DFT (PBE) predicts that trigonal Ga2LuScO6 (P-3m1) has an average volume per atom of 11.8 Å^3/atom.

SevenNet-0 (machine-learned potential) predicts that fcc Au has a modulus of rigidity (Hill average) of 7.97 GPa, a VRH-averaged elastic modulus E of 23.45 GPa, an elastic stiffness c11 of 143.6 GPa, an elastic stiffness c12 of 130.4 GPa, an elastic stiffness c44 of 9.01 GPa and a Voigt-Reuss-Hill Poisson ratio ν_VRH of 0.471. In experiments on it, the shear modulus is 28 GPa (hard), the Young's modulus is 79 GPa (fcc, 293 K, annealed), the C11 is 192.3 GPa (fcc, 298 K), the C12 is 157 GPa (fcc, single crystal, 298 K), the C44 is 42 GPa (cubic, single crystal, 296.5 K) and the Poisson's ratio is 0.44 (annealed).

PET-OMat-S (machine-learned potential) predicts that orthorhombic NiCo2Ru3 (Cmmm) has a modulus of rigidity (Hill average) of 124.6 GPa and a VRH-averaged elastic modulus E of 317.5 GPa.

HSE06 hybrid DFT predicts that a sheet of Ti2N2ClBr has a theoretical minimum direct energy gap of 2.572 eV.

MACE-MPA-0 (machine-learned potential) predicts that monoclinic Al3GaZn6O12 (Cm) has an E_form of -2.09 eV per atom.

DFT (PBE) predicts that tetragonal ZrHfGe2O8 (I-4) (-0.8% biaxial strain in the (001) plane) has a lattice constant a of 4.873 Å, a length of lattice vector c of 10.72 Å, a crystal density of 7.082 g/cc, a mean NN distance of 1.855 Å, a d_min(Hf–first shell) of 2.130 Å and a longest Hf bond length in the first coordination shell of 2.284 Å.

RPBE predicts that Sr2TiSnO6 (P4/m) has an electron effective mass of 0.45 m_e.

DFT (PBEsol) gives a freestanding sheet of SnTaSe4 a near-Fermi-level density of states (DOS, window half-width ≈ 0.2 eV) of 0.507 states/eV per atom.

PBE0@PBE gives a freestanding sheet of Bi2S3 a theoretical E_gap of 2.31 eV.

GFN1-xTB (tight binding) predicts that ScB7N8 (Cm) (+1% uniaxial strain along [010]) has a theoretical minimum direct energy gap of 0.528 eV.

HSE06 hybrid DFT predicts that delafossite AlAuO2 (R-3m) has a theoretical E_gap of 1.71 eV.

DFT (PBEsol) gives B11 AgTi a near-Fermi-level density of states (DOS, window half-width ≈ 0.2 eV) of 0.470 states/eV per atom.

RPBE predicts that trigonal CSi5 (P3m1) (remark: doubtful) has a near-Fermi-level density of states (DOS, window half-width ≈ 0.2 eV) of 0.077 states/eV per atom.

DFT-LDA predicts that Co (Fm-3m) has a near-Fermi-level density of states (DOS, window half-width ≈ 0.2 eV) of 1.210 states/eV per atom, an average Fermi velocity of 3.580 10⁵ m/s, a spin polarisation in the vicinity of the Fermi level of -59.52 %, a modulus of rigidity (Hill average) of 127.7 GPa, a VRH-averaged elastic modulus E of 330.8 GPa and an elastic stiffness c11 of 370.5 GPa. When it is measured, the Young's modulus is 199.7 GPa (β (fcc), 298 K) and the C11 is 225 GPa (298 K). When Co (P63/mmc) is measured, the shear modulus is 77 GPa (polycrystal, 298 K).

DFT (PBEsol) predicts that hexagonal Zn3Zr (P63/mmc) has a near-Fermi-level density of states (DOS, window half-width ≈ 0.2 eV) of 0.413 states/eV per atom.

r²SCAN+rVV10 predicts that SiGeF8 (C2/m) (remark: doubtful: it relaxed to a cell whose proportions differ from the given one's by over 8%) has an average volume per atom of 10.7 Å^3/atom.

DFT (PBEsol) gives tetragonal Cu4LiPAs2 (P4/mmm) (at 16 GPa) a near-Fermi-level density of states (DOS, window half-width ≈ 0.2 eV) of 0.287 states/eV per atom.

DFT (PBEsol) gives hexagonal HfBaSi3O9 (P-6c2) a theoretical minimum direct energy gap of 4.971 eV.

GW (G0W0@PBE) gives cubic SnSi7 (P-43m) a theoretical E_gap of 0.66 eV.

DFT-LDA predicts that cubic SnSi3C4 (P-43m) (-3.6% uniaxial strain along [111]) has an elastic strain energy of 21.23 meV atom⁻¹ and an applied uniaxial stress (σ > 0 for tension) of -16.78 GPa.

DFT-LDA gives orthorhombic Ti3HfSi4 (Pmmn) (remark: doubtful: it includes the strain energy of another functional's geometry) an E_form of -0.59 eV per atom.

DFT-LDA predicts that rhombohedral InSe (remark: without LO-TO splitting) has a highest phonon wavenumber at q = 0 (without LO–TO splitting) of 230 cm^-1. In experiments on it, the highest zone-centre phonon is 227 cm⁻¹ (gamma (layered), Raman).

DFT (PBE) gives cubic Ga4PN3 (P-43m) a lattice constant a of 4.801 Å, a crystal density of 5.282 g/cc and a mean NN distance of 2.057 Å.

DFT (PBEsol) gives rhombohedral In2Co3P2 (R-3m) a near-Fermi-level density of states (DOS, window half-width ≈ 0.2 eV) of 0.937 states/eV per atom.

r²SCAN+SOC gives a freestanding sheet of YTe2I2 (remark: doubtful: it includes the strain energy of another functional's geometry) an E_form of -1.17 eV per atom.

revTPSS gives a freestanding sheet of As (+1% uniaxial strain in its plane, at right angles to a shortest lattice vector) a valence band maximum below the vacuum level of 4.43 eV.

DFT (PBE) predicts that hexagonal Al3CoZr5 (P63/mcm) has an E_form of -0.35 eV per atom.

PET-OMat-S+D3(BJ) (machine-learned potential) predicts that rhombohedral Sb2S3 (R-3m) (+1.2% biaxial strain in the (0001) plane) has a lowest q = 0 optical phonon frequency ν_opt (minus sign if imaginary) of 52.04 cm^-1.

DFT (PBEsol) predicts that a freestanding sheet of W2Se3S (+1.2% biaxial strain in its plane) has an electron effective mass of 0.32 m_e.

rev-vdW-DF2 gives hexagonal MoWS2Se2 (P-6m2) (-0.5% uniaxial strain along [1-100]) an elastic strain energy of 0.334 meV atom⁻¹ and an applied uniaxial stress (σ > 0 for tension) of -1.002 GPa.

DFT (PBEsol) predicts that tetragonal Al2PAs (P-4m2) has a crystal density of 3.065 g/cc and a mean NN distance of 2.400 Å.

SevenNet-l3i5 (machine-learned potential) predicts that orthorhombic Sn8CuNi (C222) has a modulus of rigidity (Hill average) of 8.19 GPa, a VRH-averaged elastic modulus E of 23.29 GPa, a Voigt-Reuss-Hill Poisson ratio ν_VRH of 0.422, a vL (polycrystal) of 2.859 km s⁻¹, a vt (polycrystal) of 1.051 km s⁻¹ and an elastic Debye temperature θD of 123.2 K.